Rh3PtGa2 [P2/m], +3% biaxial strain in the (001) plane, other dimensions held
functional: r²SCAN
calculated band gap: 0.00 eV

molybdic anhydride [Pbcm, #57]
functional: HISS
calculated band gap: 3.23 eV
experiment: MoO3 (orthorhombic alpha-MoO3, Pnma): band gap 3.2 eV

thortveitite (Sc2Si2O7) [C2/m]
functional: optB86b-vdW
calculated band gap: 4.38 eV

InGa3Al2Sb6 [C222, #21]
functional: GGA-PBEsol
calculated band gap: 0.38 eV

InAl3Sb2As2 [Cm, #8]
functional: HSEsol
calculated band gap: 0.57 eV

CuSc2InN [P4/mmm, #123]
functional: HSE06
calculated band gap: 0.00 eV

Sr2ScBiO6 [R-3, #148]
functional: LC-ωPBE
calculated band gap: 9.74 eV

Ga2S2Te [Cc, #9], uniaxial ε_[100] = +3%, ε⊥ = 0
functional: LDA
calculated band gap: 1.52 eV

MgZnO2 [I41/amd, #141], -0.75% equibiaxial strain in (001)
functional: HSE06
calculated band gap: 3.67 eV
experiment: Mg0.5Zn0.5O (alloy): band gap 4.5 eV (film)

Mn2B2Si [Cmmm, #65], -0.8% equibiaxial strain in (001)
functional: HSE06
calculated band gap: 0.00 eV

Pb3HgSn2S6 [C2/m]
functional: HSE06
calculated band gap: 0.76 eV

Li2ThGeSe2S2 [P2/m, #10]
functional: DD-r2SCANH
calculated band gap: 1.75 eV

Pb2Zn2SSe3 [R3m, #160]
functional: HISS+SOC
calculated band gap: 1.03 eV

stannous sulfide [Pnma, #62], +2.4% [001] uniaxial strain
functional: WC
calculated band gap: 0.57 eV
experiment: unstrained SnS (Pnma): band gap 1.06 eV (single crystal, 300 K, indirect, XPS and IPES)

pseudobrookite Sc2TiO5
functional: HSE06
calculated band gap: 4.92 eV

Cu2CdSiS2Te2 [Fmm2], at 2 GPa
functional: GW (G₀W₀@r2SCAN)
calculated band gap: 1.09 eV